Computed values

Zn$_2$AgHf (Fm$\bar{3}$m), in the LaAgZn$_2$ lattice / MACE-MPA-0 (machine-learned potential) / bulk modulus B$_0$: 16 GPa
Zr3Ti3CoSeS (P-6) / HSE / calculated band gap E$_g$: 0.00 eV
ScLuSb (I4/mmm) / PET-OMat-S (machine-learned potential) / frequency of the lowest Γ-point optical mode (negative values denote imaginary frequencies): 65.48 cm-1
Ba$_3$CoNb$_2$O$_9$ (barium cobalt niobate) (P$\bar{3}$m1), [0001], [11$\bar{2}$0] shear strain component = +2.25% / GAM / DOS within ~0.4 eV of E$_F$: 0.231 states/eV per atom / spin polarization around the Fermi energy: -99.99 % / largest local spin magnetic moment μ$_{spin}$: 2.623 μB [measured: unstrained Ba3CoNb2O9 (P-3m1): ordered moment = 0.97 μB (for Co, 0.24 K, neutron powder diffraction)]